Calculated properties

AlTaO4 (space group Cm, monoclinic), Cm order with 50% unlike pairs by LDA (remark: doubtful: it includes the strain energy of another functional's geometry) => energy relative to the ordered Cmc21 structure -15.10 meV per atom
Ni3AgAl4 (space group Cmmm, orthorhombic), +1.5% biaxial strain in the (001) plane by CHGNet 0.3.0 (machine-learned potential) => E_strain 2.089 meV per atom, mean in-plane stress (negative in compression) 1.827 GPa
WMo3S4Se4 (space group P3m1, trigonal), +5.4% shear strain between [11-20] and [1-100] by HSE06@PBE => calculated bandgap 0.88 eV
Ti4ZnPbC2 (space group P-6m2, hexagonal) by GGA-PBE => ΔH_f -0.59 eV atom⁻¹
MoPtNi (space group Imm2, orthorhombic) by GGA-PBEsol => density of states within about 0.2 eV of the Fermi energy 0.671 states/eV per atom, mean carrier speed at the Fermi energy 4.238 10⁵ m/s
IrCo2Ni (space group P4/mmm, tetragonal), at 12 GPa by GGA-PBE => volume per atom 11.4 Å^3/atom
Si8Ge7C (space group F-43m, cubic) by r²SCAN (remark: doubtful: it includes the strain energy of another functional's geometry) => ΔH_f 0.15 eV atom⁻¹
NiMnV2O7 (space group C2, monoclinic) by SevenNet-l3i5 (machine-learned potential) => bulk modulus B_0 107 GPa
ZrSi2O6 (space group C222, orthorhombic), -1.2% biaxial strain in the (001) plane by rigid-ion Morse (force field) => volume per atom 17.6 Å^3/atom
Hf5ZrN6 (space group P-62m), +0.75% uniaxial strain along [0001] by CHGNet 0.3.0 (machine-learned potential) => E_strain 0.470 meV per atom, uniaxial stress (+ tensile, − compressive) 1.730 GPa
Sn2SSe (space group R-3m) by PET-OMat-S (machine-learned potential) => volume per atom 26.4 Å^3/atom
InGa4P2Sb3 (space group R3m, rhombohedral) by PBE+D3(BJ) (remark: doubtful: it includes the strain energy of another functional's geometry) => ΔH_f -0.14 eV atom⁻¹
hcp Re (space group P63/mmc), -0.8% uniaxial strain along [1-100] by EAM (force field) (remark: without LO-TO splitting) => highest Γ-point phonon frequency 249 cm⁻¹
HgMg2S2Se (space group P3m1, trigonal) by LDA => volume per atom 24.3 Å^3/atom
MgZnGe2O6 (space group R3, rhombohedral) by LDA => electron effective mass m* 0.27 mₑ
Si8C7Ge (space group Pm, monoclinic) by PBE+D3 (remark: doubtful: it includes the strain energy of another functional's geometry) => ΔH_f -0.05 eV atom⁻¹
Mg5ZnO6 (space group P31m, trigonal), at 20 GPa by HSE06@PBE => calculated direct band gap 5.354 eV
rocksalt LiH, +2% biaxial strain in the (001) plane by GGA-PBEsol => lowest Γ-point phonon frequency excluding acoustic modes (imaginary reported as negative) 549.3 cm⁻¹, one-third of the trace of the high-frequency dielectric tensor 4.642, directionally averaged long-wavelength refractive index 2.155, Δn (n_e − n_o) -0.050; vs experiment: unstrained LiH (Fm-3m): electronic permittivity 3.61, refractive index 1.9 (prism indices at 436-589 nm extrapolated to infinite wavelength)
Ga2InB3N6 (space group P3m1) by PET-OMat-S (machine-learned potential) => C44 90.61 GPa
Ga2AlP3 (space group I-4m2, tetragonal), on the lattice of Ga2AlAs3 by HSE06@PBE => calculated bandgap 2.00 eV
In4GaBi5 (space group R3m, rhombohedral) by PBE+D4 (remark: doubtful) => density of states within about 0.2 eV of the Fermi energy 0.135 states/eV per atom
GeSiO4 (space group C2221, orthorhombic), +1% biaxial strain in the (010) plane by GGA-PBEsol => calculated bandgap 4.33 eV
LaNiAl3 (space group I4mm, tetragonal) by GGA-PBE => bulk modulus B_0 85 GPa
Au (space group Fm-3m) by GGA-PBE => bulk modulus B_0 143 GPa; vs experiment: bulk modulus 167 GPa (fcc, commercial purity)